Formula  Space group  Case  Functional  V/N [Å³ per atom]  experiment
Sr2N  R-3m  +0.5% uniaxial strain along [0001]  r2SCAN  30.0  -
KAg₂AsO₄  No. 121  +1.5% uniaxial strain along [110]  SevenNet-0 (machine-learned potential)  16.3  unstrained KAg2AsO4 (I-42m): volume 15.42 Å³/atom (293 K, diffraction)
Ir2WTiO8  Pm  -  CHGNet 0.3.0 (machine-learned potential)  11.2  -
In7Sb  P-6m2  -  PET-MAD-S 1.6 (machine-learned potential)  26.6  -